Task: estimate the PET-OMAD-S (machine-learned potential) result for Ta3AlC2 (space group P63/mmc) (-0.75% biaxial strain in the (0001) plane).
Answer: cell volume per atom 13.0 Å³/atom
Experimentally, unstrained Ta3AlC2 (P63/mmc) has a volume of 13.32 Å³/atom (293 K, diffraction).

Task: estimate the DFT-PBEsol result for Pt7Si4 (space group Imm2, no. 44).
Answer: cell volume per atom 14.5 Å³/atom

Q: What does r2SCAN+D3(BJ) give for TlGaSeTe (space group Cm, no. 8) (remark: doubtful: it relaxed to a cell whose proportions differ from the given one's by over 8%)?
A: The cell volume per atom is 28.5 Å³/atom.

Task: estimate the DFT-PBE result for B2 cobalt monoaluminide (space group Pm-3m, no. 221).
Answer: cell volume per atom 11.7 Å³/atom